* ordered Hf0.5Zr0.5C(110) surface (P4/mmm): r2SCAN meta-GGA (remark: on (110), with the saddle 0.43 eV below the gas) r2SCAN H2O(g) dissociative chemisorption barrier 0.00 eV
* normal spinel magnesium indium sulfide(310) surface: r²SCAN+rVV10 surface energy γ 0.72 J m⁻²
* Zr3O2(10-11) surface (R-3c): DFT (PBEsol) work function 2.95 eV
* V6O13 (hexavanadium tridecaoxide) (C2/m): r2SCAN meta-GGA B_0 185 GPa
* Mo2AlSi3 (P4mm): r2SCAN meta-GGA density 6.09 g cm⁻³, decomposition energy (negative if stable) 39 meV atom⁻¹, cohesive energy per atom 5.21 eV/atom, N(E_F) 0.43 per eV per atom
* LaScSi (I4/mmm): r2SCAN meta-GGA maximum local magnetic moment 0.25 μ_B, saturation magnetization 0.15 T, absolute DOS spin polarization at E_F 60 %, lowest energy among non-FM spin configurations, referenced to FM 6 meV per magnetic atom
* Zr6NiAl2(0001) surface (P-62m), spin-unpolarized: r2SCAN meta-GGA surface energy γ 1.88 J m⁻²
* nickel orthosilicate olivine: r²SCAN+U B_0 162 GPa; vs experiment: bulk modulus 164.5 GPa (Brillouin spectroscopy)
* Sr3Au4Ga4 (Immm), neutral vacant gallium site: r2SCAN meta-GGA change in total supercell magnetisation on introducing a vacancy 0.00 μ_B
* Ba3Au4Sb4(110) surface (Immm): r²SCAN+rVV10 surface energy γ 0.56 J m⁻²
* Ti3VGa2N2 (P3m1), neutral vacant gallium site: r2SCAN meta-GGA change in total supercell magnetisation on introducing a vacancy 0.06 μ_B
* La6ZnSb15 (Imm2): r²SCAN+rVV10 enthalpy of formation -0.87 eV/atom